{"compound": "Nb1 Si8 Ti2 Zr1", "space_group": "Pmm2", "method": "MACE-MPA-0 (machine-learned potential)", "compression modulus [GPa]": 153}
{"compound": "Ge1 Se6 Sn2", "space_group": "P-31m", "method": "LDA", "compression modulus [GPa]": 38}
{"compound": "Ge1 Hf1 Mg2 O6", "space_group": "R3", "method": "PBE", "compression modulus [GPa]": 155}
{"compound": "Au1 Pt1", "space_group": "P-6m2", "method": "r2SCAN", "compression modulus [GPa]": 207}
{"compound": "Br1 Cs1 I1 Tl1", "space_group": "P4/mmm", "method": "PBE", "compression modulus [GPa]": 11}
{"compound": "Co2 Ir1 Pd1 Si8", "space_group": "P4/mmm", "method": "MACE-MPA-0 (machine-learned potential)", "compression modulus [GPa]": 161}
{"compound": "Al1 N2 Y1", "space_group": "P-6m2", "method": "PBEsol", "compression modulus [GPa]": 153}
{"compound": "In2 O3", "space_group": "Fdd2", "method": "PET-OMat-S (machine-learned potential)", "compression modulus [GPa]": 122, "observed": "In2 O3 (Ia-3): bulk modulus 184 GPa (powder, synchrotron XRD in diamond anvil cell at room temperature)"}
{"compound": "rock-salt HfN", "space_group": "Fm-3m", "method": "PBE", "compression modulus [GPa]": 272, "observed": "bulk modulus 306 GPa (rock salt)"}
{"compound": "Ba2 Ga1 O6 Sb1", "space_group": "P4/mmm", "method": "PET-OMAD-S (machine-learned potential)", "compression modulus [GPa]": 136}
{"compound": "Co1 Mn1 Ru1 Si1", "space_group": "F-43m", "method": "PBEsol", "compression modulus [GPa]": 256}
{"compound": "Cd1 O1", "space_group": "Fm-3m", "method": "WC", "compression modulus [GPa]": 142, "observed": "bulk modulus 140 GPa"}
{"compound": "LiMg5O3F5", "space_group": "R3m", "method": "SevenNet-0 (machine-learned potential)", "compression modulus [GPa]": 78}
{"compound": "C1 Pb1 Sn1 V1", "space_group": "P3m1", "method": "PET-OMat-S (machine-learned potential)", "compression modulus [GPa]": 63}
{"compound": "Al1 Ga2 In3 N6", "space_group": "P3m1", "method": "GFN1-xTB (tight binding)", "compression modulus [GPa]": 87}
{"compound": "Pd", "space_group": "Fm-3m", "method": "r2SCAN", "compression modulus [GPa]": 186, "observed": "bulk modulus 182 GPa (293 K)"}
{"compound": "N1 Ti1", "system": "on the lattice of HfN", "method": "PBE", "compression modulus [GPa]": 106, "observed": "unstrained N1 Ti1 (cubic, Fm-3m): bulk modulus 325 GPa"}
{"compound": "CrMoO6", "space_group": "P4/mmm", "method": "CHGNet 0.3.0 (machine-learned potential)", "compression modulus [GPa]": 151}
{"compound": "K", "space_group": "Im-3m", "method": "PBE", "compression modulus [GPa]": 7, "observed": "bulk modulus 3.2 GPa (300 K)"}
{"compound": "Ge1 Si1 W1", "space_group": "Cm", "method": "PET-OMat-S (machine-learned potential)", "compression modulus [GPa]": 188}
{"compound": "C1 N2 Nb1 V2", "space_group": "Immm", "method": "PET-MAD-S 1.6 (machine-learned potential)", "compression modulus [GPa]": 270}
{"compound": "RuNi3GeSi3", "space_group": "Pm", "method": "PET-OMat-S (machine-learned potential)", "compression modulus [GPa]": 172}
{"compound": "In1 Ir4 Zr1", "space_group": "F-43m", "method": "PET-OMat-S (machine-learned potential)", "compression modulus [GPa]": 221}
{"compound": "Ge1 S1 Se1", "space_group": "P2_1/m", "method": "PBE+D3(BJ)", "compression modulus [GPa]": 39}